Computed values

Compound, Space group, Case, Functional, Remark, Result, experiment
Li2LaAlO4, I-42m, "Cd substitutional on Li (Cd_Li), on 1 of 8 sublattice sites", r²SCAN, "doubtful: the cells may be in different spin or electronic states, so their differences needn't come from the stated change", theoretical largest energy gap near the Fermi level 3.312 eV, -
Ca3SnSe4, Cmmm, "neutral interstitial Ca (Ca_i), periodic cell with 32 atoms", HSE, -, theoretical largest energy gap near the Fermi level 1.181 eV; theoretical E_gap (HOMO-LUMO) 1.181 eV, -
Pd2P2O7 (palladium(II) diphosphate), C2/c, "Au substitutional on Pd (Au_Pd) (site 2 of 2), on 1 of 8 sublattice sites", HISS, -, theoretical largest energy gap near the Fermi level 3.441 eV; theoretical E_gap (HOMO-LUMO) 3.441 eV; total magnetic moment per cell 1 μB; highest spin moment of any atom 0.650 μB, -
Ga7Te10, R32, -, DSH, -, theoretical largest energy gap near the Fermi level 1.700 eV; theoretical E_gap (HOMO-LUMO) 1.700 eV, -
In2GaAl3Sb6, P3m1, -, B1WC, -, theoretical largest energy gap near the Fermi level 0.808 eV; theoretical E_gap (HOMO-LUMO) 0.808 eV, -
YScIn2N4, Cmmm, -, HISS, -, theoretical largest energy gap near the Fermi level 1.522 eV; theoretical E_gap (HOMO-LUMO) 1.522 eV, -
ordered Si0.5Ge0.25Sn0.25, P-3m1, -, HISS, -, theoretical largest energy gap near the Fermi level 0.713 eV; theoretical E_gap (HOMO-LUMO) 0.713 eV, -
BaRh2F12, P-1, "Cl substitutional on F (Cl_F) (site 2 of 6), on 1 of 24 sublattice sites", HISS, doubtful, theoretical largest energy gap near the Fermi level 1.825 eV, -
Mg3Zn3S4Te2, P3m1, -, HSE12s, -, theoretical largest energy gap near the Fermi level 1.151 eV; theoretical E_gap (HOMO-LUMO) 1.151 eV, -
SnSb4Se7, P-3m1, "Ge substituting for Sn, 1 in 4", r2SCAN+rVV10, -, theoretical largest energy gap near the Fermi level 0.221 eV; theoretical E_gap (HOMO-LUMO) 0.221 eV, -
Ga2Al4P5As, Cm, -, revTPSS, -, theoretical largest energy gap near the Fermi level 1.437 eV; theoretical E_gap (HOMO-LUMO) 1.437 eV, -
orthorhombic lanthanum vanadium trioxide, -, -, CAM-B3LYP, not the ground state; doubtful, theoretical largest energy gap near the Fermi level 5.982 eV; theoretical E_gap (HOMO-LUMO) 5.982 eV, band gap = 1.1 eV (optical spectroscopy)